Simulation summary

Crystal & Space group & System & Method & Remark & Valence band maximum below the vacuum level [eV] & experiment \\
\hline
orthorhombic Ge2PBr & Pmn2_1, No. 31 & ultrathin sheet, 2-layer slab & DFT (LDA) & - & 5.7 & - \\
rhombohedral BiSbSTe2 & R3m, No. 160 & ultrathin sheet, 1-layer & PBE+D3(BJ) & doubtful & 6.0 & - \\
GaS & R-3m & sheet, 4 layers & DFT (LDA) & - & 5.7 & GaS (P63/mmc): ionisation energy = 6.5 eV \\
monoclinic zinc germanium dinitride (ZnGeN2) & P2_1/c, No. 14 & (010) slab, t_film = 12.7 Å & DFT (LDA) & - & 6.2 & - \\
Al2AsP & P3m1 & (11-20) surface, 9.8 Å film & DFT (LDA) & - & 5.7 & - \\
(11-20)-oriented trigonal MoSi3C4 surface & P3m1, No. 156 & t_film = 6.2 Å & rev-vdW-DF2 & - & 5.1 & - \\
(010)-oriented monoclinic GeSiN2O surface & Cm, No. 8 & t_film = 8.9 Å & WC & - & 6.6 & - \\
(010)-oriented monoclinic Cd2MgSeTe2 surface & Cm, No. 8 & t_film = 11.2 Å & HSE06@PBE & - & 6.1 & - \\
GaAlTe2 & P3m1 & sheet, 1 layer & PBE+D3(BJ) & doubtful & 5.1 & - \\
rutile (titanium(IV) oxide) & - & (100) slab, t_film = 9.2 Å & DFT-HSE06 & - & 8.7 & TiO2 (P42/mnm): ionisation energy = 8.2 eV ((110) face) \\
(11-20)-oriented trigonal lithium metaniobate surface & - & t_film = 7.6 Å & DFT (LDA) & - & 7.4 & - \\
(110)-oriented orthorhombic Ge2N2O surface & Cmc2_1, No. 36 & t_film = 4.9 Å & DFT (LDA) & - & 6.7 & - \\
(010)-oriented monoclinic Nb2Se3 surface & P2_1/m, No. 11 & t_film = 3.4 Å & r2SCAN+D3(BJ)-ATM & - & 4.8 & - \\
CdI2-type magnesium diiodide & - & ultrathin sheet, 1-layer & PBE+D3(BJ) & - & 6.3 & - \\
(100)-oriented tetragonal Ba2K5Sb3 surface & I4/mmm, No. 139 & t_film = 11.6 Å & DFT (LDA) & - & 2.0 & - \\
trigonal calcium zirconium trioxide (CaZrO3) & P3m1, No. 156 & (11-20) slab, t_film = 7.1 Å & LAK & - & 4.8 & - \\